Calculations on ordered Cs₀.₅Na₀.₅AgSe (P-3m1) with DFT-PBEsol yield a formation energy from the elements of -0.63 eV per atom. With PET-MAD-S 1.6 (machine-learned potential), we obtain for AgBiF₄ (I4₁/amd) ((001)-plane biaxial strain: +2.4%, cell clamped out of plane) a frequency of the lowest Γ-point optical mode (negative values denote imaginary frequencies) of 34.09 cm⁻¹. Calculations on SnZrSe₃Te (P3m1) with vdW-DF3-opt2 yield a volume per atom of 26.9 Å3/atom. Calculations on Mg₃La (P6₃/mmc) with DFT-PBEsol yield an e-ph resistivity at 300 K (I ∥ ab) of 133.7 μΩ-cm, a 300 K lattice-scattering resistivity along c of 90.50 μΩ-cm, an electron-phonon coupling strength λ of 0.519 and an electronic mean free path at T = 300 K of 2.346 nm. Calculations on AuAlS₂ (R-3m) with DFT (LDA) (remark: doubtful: it includes the strain energy of another functional's geometry) yield a formation energy from the elements of -0.83 eV per atom. Calculations on ScSbO₄ (Cmmm) ((010)-plane biaxial strain: -3%, cell clamped out of plane) with SCAN yield a calculated Eg (direct) of 2.991 eV. Calculations on CsAgAsCl6 (C2) (+1% uniaxial strain along [001]) with DFT-PBEsol (remark: without LO-TO splitting) yield an ω_max(Γ) of 285 cm⁻¹. With DFT-PBEsol, we obtain for Hf₅Cr (P4/mmm) a magnetization M of 0.19 μB/atom. Calculations on Ba2SeS2 (Cmc21) with DFT-PBEsol yield a bulk modulus of 41 GPa. Measurements on unstrained RbFeSe2 (C2/c) find an ordered moment of 2.66 μB (for Fe, moment perpendicular to chain). With HSE12s, we obtain for RbFeSe2 (C2/c) (-0.8% biaxial strain in the (010) plane) a largest local magnetic moment (spin contribution) of 3.872 μ_B. With optB88-vdW, we obtain for Cd₂SnO₄ (C2/m) a harmonic average of the effective mass of holes over crystal directions of 1.486 m₀. Calculations on NaAlGeO4 (I-4) with SevenNet-l3i5 (machine-learned potential) (remark: without LO-TO splitting) yield an ω_max(Γ) of 841 cm⁻¹. Calculations on Zr₂TaSe₄Te₂ (C2/m) with PET-OMAD-S (machine-learned potential) yield a formation energy from the elements of -0.99 eV per atom. With DFT-PBEsol, we obtain for NaAgF₄ (I4/mcm) a static k value of 5.6. When NaNbO3 (R-3) is measured, the volume is 12.83 Å³/atom (diffraction). Calculations on ilmenite-type NaNbO₃ (R-3) with DFT-PBEsol yield a volume per atom of 12.8 Å3/atom. Calculations on KAgO₂ (C2/c) (ε_biax = +1.5% in the (001) plane) with DD-r²SCANH yield a calculated band gap of 4.03 eV. Calculations on PbNbP₂O₈ (C2/m) (fixed BaNbP₂O₈ cell) with DFT-r2SCAN (remark: doubtful: a missing or small moment may come from starting with too little spin, or none) yield a D(E) averaged from about 0.4 eV below to about 0.4 eV above EF of 0.302 states/eV per atom. With DFT-PBEsol, we obtain for Ba₂LuFeO₆ (Fm-3m) (remark: not the ground state) a ν_VRH of 0.259, a longitudinal acoustic velocity (polycrystalline average) of 5.984 km s⁻¹, a S-wave velocity of the polycrystalline material of 3.412 km s⁻¹ and a Debye temperature derived from elastic moduli of 478.9 K. Calculations on SrMgSi (P4₂/mmc) with SevenNet-0 (machine-learned potential) yield a C44 of 4.49 GPa and a ν_VRH of 0.367. With optB88-vdW, we obtain for Hf3Se2Te4 (P-3m1) a formation energy from the elements of -1.13 eV per atom. With DFT-PBEsol, we obtain for ZrV₄Mo₃ (P4/mmm) a volume per atom of 14.7 Å3/atom. With SevenNet-l3i5 (machine-learned potential), we obtain for ordered Li₂Te₀.₅Se₀.₅S₂ (C2/m) (remark: doubtful: it relaxed to a cell whose proportions differ from the given one's by over 8%) a formation energy from the elements of -0.68 eV per atom. With DFT-r2SCAN, we obtain for K₂H₂IBr₃ (P3m1) a harmonic average of the effective mass of holes over crystal directions of 2.699 m₀, an ω_max(Γ) of the simulation cell of 1411 cm⁻¹ and an energy of mixing ΔE_mix (reference states: KHBr₂ and KHI₂, both in space group P63/mmc) of 2.009 meV/atom. Calculations on TaN (P-62m) (at 2 GPa) with DFT-r2SCAN yield a frequency of the lowest Γ-point optical mode (negative values denote imaginary frequencies) of 150.2 cm⁻¹.